CdHgMg4S2Te3Se (space group Cm), 1 + 1 superlattice by PBEsol → hole effective mass (harmonic mean over directions) 0.234 m_e
Ga<sub>2</sub>S<sub>2</sub>Te (space group I4<sub>1</sub>md) by LDA → threshold energy for strong absorption (10 per micrometer) 2.390 eV, reflectance at 589 nm 30.08 %, index of refraction n for 589 nm light 3.427, imaginary part of the refractive index at 589 nm 0.083, index of refraction n for 193 nm light 1.958, imaginary part of the refractive index at 193 nm 2.002
CoTeS (space group Pmn2<sub>1</sub>) by HSE06 (remark: doubtful: it includes the strain energy of another functional's geometry) → formation enthalpy -0.4 eV/atom
BaAg<sub>2</sub>Al (space group Cmcm) by PBEsol → near-Fermi-level density of states (DOS, window half-width ≈ 0.4 eV) 0.615 states/eV per atom
RbZnP (space group P6<sub>3</sub>/mmc) by optB88-vdW → bulk elastic modulus 34 GPa
Cd<sub>2</sub>ZnHgS<sub>4</sub> (space group Pm), (1+1) SL by PBEsol → electron effective mass 0.08 m_e
Ba<sub>4</sub>CuAuAs<sub>2</sub> (space group P4/nmm), (2+2) SL by HSE06 → formation enthalpy -0.9 eV/atom
In<sub>2</sub>GaAlAs<sub>4</sub> (space group Cm) by PET-OMAD-S (machine-learned potential) → atomic volume 25 A^3/atom
Hf<sub>2</sub>WAl<sub>2</sub>Ga (space group C2/m) by rSCAN → near-Fermi-level density of states (DOS, window half-width ≈ 0.4 eV) 0.541 states/eV per atom
Hf<sub>2</sub>Au<sub>2</sub>InGa (space group R3m), (2+2) SL by r2SCAN → Voigt–Reuss–Hill shear modulus 58.50 GPa, aggregate Young's modulus Y (VRH) 152.9 GPa, Poisson's ratio (Voigt–Reuss–Hill average) 0.307, longitudinal wave speed c<sub>L</sub> in a polycrystal 4.130 km/s, speed of sound (shear waves, polycrystal) 2.180 km/s, elastic-constant Debye temperature T<sub>D</sub> 262.9 K
PbZnSeTe, 2D sheet, 180°-twisted bilayer, Se-on-Te stacking by v2-sregTM (remark: doubtful) → electron affinity 4.3 eV
A-Gd<sub>2</sub>O<sub>3</sub> by MACE-MPA-0 (machine-learned potential) → formation enthalpy -3.6 eV/atom [measured: Gd2O3 (Ia-3): formation enthalpy = -434 kcal/mol, or -3.76 eV/atom]
Lu<sub>3</sub>AlO (space group Pm-3m) by r2SCAN-L → near-Fermi-level density of states (DOS, window half-width ≈ 0.4 eV) 0.642 states/eV per atom
Ti<sub>2</sub>Pd<sub>3</sub>Pt<sub>3</sub> (space group R-3m), (1+1) SL by EAM (force field) → bulk elastic modulus 199 GPa
Ce<sub>2</sub>IrPtSi<sub>2</sub> (space group Imm2), (1+1) SL by TM → atomic volume 20 A^3/atom
CoAlSi (space group P4/nmm) by PET-OMat-S (machine-learned potential) → Voigt–Reuss–Hill shear modulus 77.20 GPa, aggregate Young's modulus Y (VRH) 196.5 GPa, elastic stiffness c11 228.5 GPa, elastic stiffness c12 69.26 GPa, elastic stiffness c13 100.3 GPa, elastic stiffness c33 329.9 GPa
BaSrAu<sub>2</sub>Si<sub>2</sub> (space group P-6m2), (1+1) SL by r2SCAN → near-Fermi-level density of states (DOS, window half-width ≈ 0.4 eV) 0.568 states/eV per atom
Al<sub>2</sub>Ga<sub>2</sub>Se<sub>3</sub>STe<sub>2</sub> (space group Pm), (2+2) SL by PBEsol → electron effective mass 0.38 m_e
BaSrSb<sub>4</sub> (space group Pm), (1+1) SL by r2SCAN → avg. distance from Sr to its 10 NNs 3.550 Å, avg. distance from Ba to its 10 NNs 3.694 Å
Zr<sub>6</sub>PtPd (space group Pm-3) by HSE06 → near-Fermi-level density of states (DOS, window half-width ≈ 0.4 eV) 0.794 states/eV per atom
B2 HfRu (space group Pm-3m) by PET-OMat-S (machine-learned potential) → formation enthalpy -0.8 eV/atom [measured: formation enthalpy = -183.6 kJ/mol (calorimetry)]
cubic V<sub>3</sub>Si by HSE06 → near-Fermi-level density of states (DOS, window half-width ≈ 0.4 eV) 0.978 states/eV per atom
VIr<sub>2</sub>Si<sub>3</sub> (space group R3m) by SevenNet-0 (machine-learned potential) → formation enthalpy -0.5 eV/atom
GaAlO<sub>3</sub> (space group R3c) by r2SCAN → formation enthalpy -2.7 eV/atom
Zr<sub>2</sub>V<sub>2</sub>GeSi (space group P4mm) by SevenNet-0 (machine-learned potential) → Voigt–Reuss–Hill shear modulus 39.47 GPa, aggregate Young's modulus Y (VRH) 109.6 GPa, elastic stiffness c11 179.4 GPa, elastic stiffness c12 157.8 GPa, elastic stiffness c13 139.2 GPa, elastic stiffness c33 249.4 GPa
Cd<sub>4</sub>SeTe<sub>3</sub> (space group R3m) by CAM-B3LYP → reflectance at 589 nm 16.84 %, index of refraction n for 589 nm light 2.392, imaginary part of the refractive index at 589 nm 0.000, index of refraction n for 193 nm light 2.869, imaginary part of the refractive index at 193 nm 1.262
CaPd<sub>2</sub>SiP (space group I4mm) by PBEsol → near-Fermi-level density of states (DOS, window half-width ≈ 0.4 eV) 0.444 states/eV per atom
Y<sub>2</sub>Co<sub>3</sub>RuSi<sub>2</sub>Ge<sub>2</sub> (space group Pmm2), (1+1) SL by PBEsol → near-Fermi-level density of states (DOS, window half-width ≈ 0.4 eV) 0.627 states/eV per atom, spin polarization around the Fermi energy 4.38 %
ZrTiSe2H2Br2 (space group R3m), 1 + 1 superlattice by PET-OMAD-S+D3(BJ) (machine-learned potential) → Voigt–Reuss–Hill shear modulus 31.98 GPa, aggregate Young's modulus Y (VRH) 79.87 GPa, elastic stiffness c11 158.0 GPa, elastic stiffness c12 46.07 GPa, elastic stiffness c13 14.03 GPa, elastic stiffness c33 66.75 GPa
Ta<sub>2</sub>Mo<sub>2</sub>CoIrRh<sub>2</sub> (space group Pmmm), (1+1) SL by r2SCAN → near-Fermi-level density of states (DOS, window half-width ≈ 0.4 eV) 0.770 states/eV per atom
Cd3SSeTe4Zn3 (space group P1), superlattice, 2/2 stacking by r2SCAN → hole effective mass (harmonic mean over directions) 0.247 m_e
YOs<sub>2</sub> (space group Fd-3m) by v2-sregTM → near-Fermi-level density of states (DOS, window half-width ≈ 0.4 eV) 0.960 states/eV per atom